formula; space group; theory; remark; result; expt.
Li4WO5; I4; r²SCAN; -; "density 5.49 g/cm³; energy above competing phases 31 meV/atom; cohesive energy 5.20 eV/atom"; -
α-SnS; Pnma; G0W0@r2SCAN; -; calculated excess of the least direct gap over the band gap by G0W0, before the exciton 0.25 eV; -
hexagonal Mn5Si3; P63/mcm; PBEsol+DMFT at 600 K with a fixed double counting; -; "magnetic ions' share of the states at the poorer edge of the gap by DMFT, taken as 0 if there is no gap or a wide band sets it 0.00 %; mean lasting moment of the Mn atoms by DMFT 2.06 μB"; -
Zr8Co2N; C2/m; r²SCAN; -; "shear modulus 53 GPa; Young's modulus 138 GPa"; -
Ba4BiSbO; I4mm; r2SCAN+rVV10; -; net magnetic moment 0.00 μB per atom; -
Ga4SbAs3; P-43m; r²SCAN; -; "shear modulus 43.4 GPa; Young's modulus 107 GPa"; -
CeNiBi; F-43m; r²SCAN; the magnetic order is undecided; "largest atomic moment 0.93 μB; magnetisation 0.16 T; lead of parallel spins over the best other order 1 meV per magnetic atom"; -
Ag3Ni3TeO8; C2/m; r²SCAN; -; volume 12.0 Å³ per atom; -
CuAl2-type Zr2Ni; -; r²SCAN; -; net magnetic moment 0.00 μB per atom; -
Zr3WN4; Pm-3m; r²SCAN; -; bulk modulus 280 GPa; -
orthorhombic PtSi; Pnma; r²SCAN; -; volume 15.1 Å³ per atom; volume 14.95 Å³/atom (diffraction)
SrIr2GaSi(103) slab; P4/nmm; r²SCAN; -; work function 3.78 eV; -
Ca2PF; Pmmn; AFQMC on the volume (with the RPA's size correction); -; "bulk modulus by AFQMC 58 GPa; volume by AFQMC 21.30 Å³ per atom; correction by AFQMC to the volume 0.5 %"; -
Zn5SeS4; I-4m2; the RPA on formation and cohesion (on r2SCAN's orbitals); -; "cohesive energy by the RPA 2.88 eV per atom; formation energy by the RPA -1.00 eV per atom"; -
K4Sr(CN2)3; Im-3m; HSE06; -; calculated least direct gap 5.16 eV; -
jadeite (NaAlSi2O6); -; diffusion Monte Carlo on cohesion (with LDA's fixed nodes); -; cohesive energy by diffusion Monte Carlo 6.17 eV per atom; -